Simulation summary

DFT (PBEsol) gives the (11-20) face of sodium bismuth sulfide (NaBiS2) in R-3m, rhombohedral (t_film = 6.0 Å) a calculated band gap E_g of 0.51 eV. In the lab, NaBiS2 (alloy, Fm-3m) shows a band gap of 1.4 eV (nanostructure, optical absorption). rev-vdW-DF2 predicts that a freestanding sheet of Bi2OS2 in P4/nmm, tetragonal (2-layer stack) has an electron affinity (EA) of 4.58 eV.